First-principles data

According to HSE06 hybrid DFT, CuHg2AlTe4 [Pmn21] has a theoretical E_g^dir of 1.01 eV and a theoretical E_g (with SOC) of 0.77 eV.

According to HSE06 hybrid DFT, RbAgCl4 [C2/c] has a theoretical E_g^dir of 2.27 eV and a theoretical E_g (with SOC) of 2.22 eV.

According to HSE06 hybrid DFT, rhombohedral In6WO12 [R-3] has a theoretical E_g^dir of 3.76 eV.

According to r2SCAN meta-GGA, K2NiF4-type K2CoF4 [I4/mmm] has a theoretical E_g^dir of 1.87 eV.

According to HSE06 hybrid DFT, tetragonal Li2BeSiS4 [I-4] has a theoretical E_g^dir of 4.20 eV.

At the HSE06 hybrid DFT level, rhombohedral Ho3ScO6 [R-3] (remark: 4f levels left out) shows a theoretical E_g^dir of 6.14 eV.

According to HSE06 hybrid DFT, alpha-vanadium pentoxide has a theoretical E_g^dir of 3.62 eV. In experiments on it, the smallest direct gap is 2.3 eV (powder, diffuse reflectance).

According to HSE06 hybrid DFT, Sc2Si2O7 [P21/c] has a theoretical E_g^dir of 6.84 eV.